Calculated properties

In experiments on KBaPS4 (Pnma), the volume is 28.05 Å³/atom (diffraction). According to r²SCAN, KBaPS4 (No. 62) has a V/N of 28.4 Å3/atom.

According to r²SCAN+rVV10, Gd2Ni3Si (No. 166) (remark: the magnetic order is undecided) has a largest local moment of 7.08 μ_B, a saturation magnetisation μ_0M_s of 0.00 T, a magnitude of the spin polarization at the Fermi level of 0.00 % and a lowest energy among non-FM spin configurations, referenced to FM of -2 meV per magnetic atom.

According to r²SCAN, Sc3HfSi8 (Pmm2) has a bulk modulus K of 102 GPa.

According to r²SCAN, WAlSi (No. 153) has a modulus of rigidity (G) of 139 GPa and a Young's modulus (Y) of 340 GPa.

According to PBE0, BaCa7Mg4O12 (No. 156) has a net magnetization of 0.00 μB/atom.

According to DD-r²SCANH, AlSiS (No. 166) has a minimum direct energy gap less the fundamental gap with the dielectric-dependent hybrid DD-r²SCANH of 0.80 eV.

According to r²SCAN, a (101)-oriented surface of LuCoB4 (No. 55) (without spin polarization) has a work function φ of 3.79 eV.

At the r²SCAN level, the (011) surface of Ti5ON4 (Immm) shows a surface energy σ of 1.59 J/m².

According to r²SCAN+rVV10, a (110)-oriented surface of Zr3Si (No. 86) has a work function φ of 3.42 eV.

At the r²SCAN+rVV10 level, CaBi2O4 (No. 12) shows a V/N of 16.8 Å3/atom.

At the r²SCAN level, Y4Zn3In (No. 229) shows a formation energy of -0.43 eV per atom.

At the r²SCAN+rVV10 level, AuSbTe (No. 15) shows an equilibrium crystal shape (ECS) elongation of 1.09, an ECS flatness of 1.57, a fraction of the Wulff shape covered by the predominant {hkl} family of 45 %, an area-averaged γ of the equilibrium crystal shape (ECS) of 0.51 J/m², a formation energy at a particle size of 5 nm of -0.001 eV per atom and an ECS sphericity of 0.88.